Formula; Symmetry; observed; Method; Remark; Result
beta-B2O3; -; B2O3 (phase not stated): formation enthalpy = -1272.8 kJ/mol (298 K, crystalline), cohesive energy = 3145.7 kJ/mol (298 K, standard enthalpy of atomisation); the RPA on formation and cohesion (on r2SCAN's orbitals); -; "random-phase-approximation (RPA) formation energy -2.58 eV/atom; atomisation energy per atom within the random phase approximation (RPA) 6.29 eV/atom"
Co2ZrAl; Fm-3m; -; the RPA on formation and cohesion (on r2SCAN's orbitals); from ferromagnetic hcp Co and hcp Zr; random-phase-approximation (RPA) formation energy -0.403 eV/atom
antiperovskite La3AlN; Pm-3m; -; the RPA on formation and cohesion (on r2SCAN's orbitals); -; random-phase-approximation (RPA) formation energy -0.767 eV/atom
MnNi5; Cmmm; -; the RPA on formation and cohesion (on r2SCAN's orbitals); from α-Mn; random-phase-approximation (RPA) formation energy -0.125 eV/atom
Ti2SiN; P63/mmc; -; the RPA on formation and cohesion (on r2SCAN's orbitals); from hcp Ti; random-phase-approximation (RPA) formation energy -1.197 eV/atom
Mn2VGa; Fm-3m; -; the RPA on formation and cohesion (on r2SCAN's orbitals); from α-Mn; random-phase-approximation (RPA) formation energy -0.199 eV/atom
karrooite (MgTi2O5); -; formation enthalpy = -2509 kJ/mol, or -3.251 eV/atom (298 K, NIST-JANAF thermochemical tables); the RPA on formation and cohesion (on r2SCAN's orbitals); from hcp Ti; random-phase-approximation (RPA) formation energy -3.19 eV/atom
GeSi2O6; C2; -; the RPA on formation and cohesion (on r2SCAN's orbitals); -; "random-phase-approximation (RPA) formation energy -2.64 eV/atom; atomisation energy per atom within the random phase approximation (RPA) 5.70 eV/atom"
MgSnF6; R-3; -; the RPA on formation and cohesion (on r2SCAN's orbitals); from white Sn; random-phase-approximation (RPA) formation energy -3.11 eV/atom
Ti6CN2; P42/mnm; -; the RPA on formation and cohesion (on r2SCAN's orbitals); from hcp Ti; random-phase-approximation (RPA) formation energy -1.11 eV/atom
Li2Si; R-3m; -; the RPA on formation and cohesion (on r2SCAN's orbitals); -; "random-phase-approximation (RPA) formation energy -0.217 eV/atom; atomisation energy per atom within the random phase approximation (RPA) 2.66 eV/atom"
Mg2CdO3; P-3m1; -; the RPA on formation and cohesion (on r2SCAN's orbitals); -; "random-phase-approximation (RPA) formation energy -2.41 eV/atom; atomisation energy per atom within the random phase approximation (RPA) 4.26 eV/atom"
tetragonal CaTiO3; I4/mcm; CaTiO3 (perovskite, Pnma): formation enthalpy = -1661 kJ/mol (298.15 K); the RPA on formation and cohesion (on r2SCAN's orbitals); from hcp Ti; random-phase-approximation (RPA) formation energy -3.36 eV/atom
KGaH4; Pnma; -; the RPA on formation and cohesion (on r2SCAN's orbitals); -; random-phase-approximation (RPA) formation energy -0.23 eV/atom
Ba3Sr4O7; R-3m; -; the RPA on formation and cohesion (on r2SCAN's orbitals); -; "random-phase-approximation (RPA) formation energy -2.91 eV/atom; atomisation energy per atom within the random phase approximation (RPA) 4.96 eV/atom"
Hf6CoGa2; P-62m; -; the RPA on formation and cohesion (on r2SCAN's orbitals); from ferromagnetic hcp Co; random-phase-approximation (RPA) formation energy -0.36 eV/atom
Ti6IrGa; Pm-3; -; the RPA on formation and cohesion (on r2SCAN's orbitals); from hcp Ti; random-phase-approximation (RPA) formation energy -0.37 eV/atom
TaMoB2; Amm2; -; the RPA on formation and cohesion (on r2SCAN's orbitals); -; "random-phase-approximation (RPA) formation energy -0.69 eV/atom; atomisation energy per atom within the random phase approximation (RPA) 7.09 eV/atom"
alpha-CaH2; -; formation enthalpy = -46.6 kcal/mol (orthorhombic), cohesive energy = 2.75 eV per atom; the RPA on formation and cohesion (on r2SCAN's orbitals); -; "random-phase-approximation (RPA) formation energy -0.64 eV/atom; atomisation energy per atom within the random phase approximation (RPA) 2.71 eV/atom"
Sc6Co2Ge; Immm; -; the RPA on formation and cohesion (on r2SCAN's orbitals); from ferromagnetic hcp Co; random-phase-approximation (RPA) formation energy -0.39 eV/atom
MnSiB; P21/m; -; the RPA on formation and cohesion (on r2SCAN's orbitals); from α-Mn; random-phase-approximation (RPA) formation energy -0.256 eV/atom
La2NCl; R-3m; -; the RPA on formation and cohesion (on r2SCAN's orbitals); -; random-phase-approximation (RPA) formation energy -1.71 eV/atom
TlSbTe2; R-3m; -; the RPA on formation and cohesion (on r2SCAN's orbitals); -; "random-phase-approximation (RPA) formation energy -0.22 eV/atom; atomisation energy per atom within the random phase approximation (RPA) 2.57 eV/atom"
LaCuAl3; I4mm; -; the RPA on formation and cohesion (on r2SCAN's orbitals); -; random-phase-approximation (RPA) formation energy -0.51 eV/atom